| Crystal | Symmetry | Case | Method | Remark | Theoretical band gap [eV] | observed |
|---|---|---|---|---|---|---|
| trigonal ordered GeS1.5Te0.5 | No. 156 | on the lattice of Sn2S3Te | LDA | - | 0.0 | - |
| monoclinic ZrPd2PtSi4 | No. 6 | - | HSE | - | 0.0 | - |
| tetragonal ordered Ba0.5Sr0.5FeO3 | No. 123 | +6.75% shear strain between [001] and [100] | r²SCAN | - | 0.0 | - |
| orthorhombic CoGaAl2 | No. 63 | - | HSE03 | - | 0.0 | - |
| tetragonal BaAg2AlSe4 | No. 121 | on the lattice of BaAg2InSe4 | HSE | - | 0.0 | - |
| tetragonal TiCr2Ag9 | No. 123 | on the lattice of TiCr2Pt9 | optPBE-vdW | - | 0.0 | - |
| cubic HfTa3 | No. 225 | - | HSE | - | 0.0 | - |
| trigonal La3In2Ga | No. 164 | +0.8% biaxial strain in the (11-20) plane | HSE | - | 0.0 | - |
| tetragonal MgZn2S3 | No. 119 | - | GGA-PBEsol | - | 2.4 | - |
| tetragonal SrGdF5 | No. 123 | - | DSH | - | 11.0 | - |
| cubic Mo3Zn | No. 223 | - | HSE | - | 0.0 | - |
| tetragonal Li2BaSiO4 | No. 121 | +1% biaxial strain in the (100) plane | B3PW91 | - | 6.7 | - |
| YTiF6 | Fm-3m | +1% biaxial strain in the (110) plane | r²SCAN | doubtful: the cells may be in different spin or electronic states, so their differences needn't come from the stated change | 0.7 | - |
| trigonal W2CrSe4Te2 | No. 156 | +1.5% biaxial strain in the (0001) plane | HSE | - | 1.1 | - |
| Ta2NbWSe8 | Pmm2 | +4.5% biaxial strain in the (010) plane | LAK | - | 0.0 | - |
| MnAu2Sn | Fm-3m | - | PBEsol+SOC | - | 0.0 | - |
| orthorhombic Ca2RuO4 | No. 64 | at 12 GPa | PBEsol+DMFT | - | 0.0 | - |
| monoclinic ordered Hf2.5Zr0.5C | No. 5 | on the lattice of Hf5ZrO2 | GGA-PBEsol | - | 0.0 | - |
| orthorhombic Cu5Fe | No. 65 | - | PBEsol+DMFT | - | 0.0 | - |
| Pt | - | -3.6% uniaxial strain along [001], other dimensions held | HSE | - | 0.0 | unstrained Pt (Fm-3m): band gap = 0 eV (a metal, no gap) |
| zinc-blende SiGe | F-43m | - | HSE | - | 1.1 | Si0.5Ge0.5 (alloy, amorphous): optical gap = 1.43 eV (film, hydrogenated a-Si,Ge:H, about 50 at.% Ge, magnetron sputtered, Tauc plot) |
| orthorhombic BeCu2PbSe4 | No. 40 | +4.5% shear strain between [010] and [001] | BEEF-vdW | - | 0.0 | - |
| orthorhombic Hf2Mn2N | No. 65 | on the lattice of Hf2Ti2N | GGA-PBEsol | - | 0.0 | - |
| monoclinic MgCd2Cl6 | No. 12 | on the lattice of MgZn2Cl6 | GW (G0W0 from PBE) | - | 5.9 | - |